## germania, (001)-cut slab, ca. 7 Å thick
HSE06@PBE results
ionization energy: 8.44 eV

## lithium borocarbide (11-20) surface (space group P6$_{3}$/mmc), 8.2 Å slab
r2SCAN results
ionization energy: 4.71 eV

## alpha-germanium monoselenide, isolated sheet, 3-layer
WC results
ionization energy: 4.56 eV
lab value: GeSe (orthorhombic (GeS-type, Pnma)): ionisation energy 5.47 eV (photoemission)

## alpha-cristobalite silicon dioxide (001) surface, 8.8 Å slab
PBE results
ionization energy: 8.15 eV
lab value: SiO2 (amorphous): ionisation energy 9.4 eV